Calculated properties

Q: What does r2SCAN give for Ba2ZnF6 (space group I4/mmm, #139)?
A: The density is 5.56 g/cm³ and the cohesive energy is 4.87 eV/atom.

Q: What does the Hubbard-I limit (on PBEsol, with multiplets scaled to measurement) give for YbNi2 (space group Fd-3m, #227)?
A: The f ion's valence in the Hubbard-I limit is 3 and the energy to bring an electron from the filled bands into the f shell, in the Hubbard-I limit is 0.7 eV.

Q: What does r²SCAN+U give for Cs2LiMnCl6 (space group I4/mmm, #139)?
A: The energy of formation is -1.88 eV/atom.

Task: estimate the r2SCAN result for ScMoF6 (space group Fm-3m, #225).
Answer: bulk modulus 102 GPa